Calculations on rock-salt calcium selenide (ε_biax = +2% in the (001) plane) with PBE yield a computed energy band gap of 2.16 eV. Measurements on unstrained CaSe (NaCl type, Fm-3m) find a band gap of 3.85 eV (single crystal, 2 K, indirect, X conduction band to Γ valence band).

With HSE06, we obtain for KSnSb (P63mc) a computed energy band gap of 0.72 eV. In the lab, it shows an optical gap of 0.54 eV (from a Tauc plot for an indirect gap, at an unstated temperature, by diffuse reflectance).

With WC, we obtain for NaCl-type barium sulphide (pressurized to 2 GPa) a computed energy band gap of 1.97 eV. In the lab, BaS (NaCl type, Fm-3m) at ambient pressure shows a band gap of 3.81 eV (single crystal, 2 K, indirect, X conduction band to Γ valence band).

With WC, we obtain for anti-NiAs-type niobium mononitride (ε_biax = +1% in the (0001) plane) a computed energy band gap of 0.00 eV. When unstrained NbN (Fm-3m) is measured, the band gap is 0 eV (a metal, no gap).

With PBE, we obtain for alpha-germanium monotelluride (ε_biax = +1.5% in the (0001) plane) a computed energy band gap of 0.59 eV. When unstrained GeTe (R3m) is measured, the optical gap is 0.5 eV.

Calculations on lithium niobite (P63/mmc) ((0001) plane strained biaxially by +1.5%, remaining dimensions unchanged) with LDA yield a computed energy band gap of 1.59 eV.

Calculations on PtRh (I41/amd) with r²SCAN yield a computed energy band gap of 0.00 eV.

With GLLB-SC, we obtain for antifluorite potassium selenide a computed energy band gap of 5.56 eV.

With PBEsol, we obtain for sodium hydrogen difluoride (R-3m) (pressurized to 4 GPa) a computed energy band gap of 7.22 eV.

With GW (G0W0@PBE), we obtain for CuAu-ordered GaAlAs2 (P-4m2) a computed energy band gap of 1.78 eV.

Calculations on Al3GaAs4 (P-43m) with HSE06 yield a computed energy band gap of 1.92 eV. Experiment gives Ga0.25Al0.75As (alloy, F-43m) a band gap of 2.0 eV (300 K, indirect, Schottky barrier photoresponse).

With PBE, we obtain for rock-salt scandium antimonide (Fm-3m) (ε_biax = +1% in the (110) plane) a computed energy band gap of 0.00 eV.

Calculations on half-Heusler LiAlSi (ε_biax = +1% in the (110) plane) with HSE06 yield a computed energy band gap of 0.46 eV.

Calculations on GaAlSb2 (C222) with LDA yield a computed energy band gap of 0.00 eV.

Calculations on cubic zinc telluride (under uniaxial strain of +3% in the [111] direction, other dimensions fixed) with HSE06 yield a computed energy band gap of 2.05 eV. Experimentally, unstrained ZnTe (cubic, F-43m) has a band gap of 2.26 eV (300 K).

With PBE, we obtain for w-boron nitride a computed energy band gap of 5.19 eV. When BN (h-BN, P63/mmc) is measured, the band gap is 5.97 eV (approximate).